DFT results

[MACE-MPA-0 (machine-learned potential)] BaY2O4 (Fd-3m, No. 227): G_Hill = 33.32 GPa, Hill Young's modulus EH = 90.05 GPa, second-order elastic constant C11 = 127.0 GPa, second-order elastic constant C12 = 87.79 GPa, second-order elastic constant C44 = 47.53 GPa, isotropic Poisson ratio (VRH) = 0.351 [observed: BaY2O4 (orthorhombic, Pnma): Young's modulus = 108 GPa]
[DFT-PBEsol] Ba2As (I4/mmm, No. 139), +3% biaxial strain in the (100) plane: average volume per atom = 37.3 Å³/atom [observed: unstrained Ba2As (I4/mmm): volume = 38.07 Å³/atom (diffraction)]
[BEEF-vdW] AuPd2 (I4/mmm): near-Fermi-level density of states (DOS, window half-width ≈ 0.2 eV) = 1.427 states/eV per atom, mean carrier speed at the Fermi energy = 2.688 10⁵ m/s
[HISS] Bi4As2TeSe3 (Cm): calculated band gap = 0.51 eV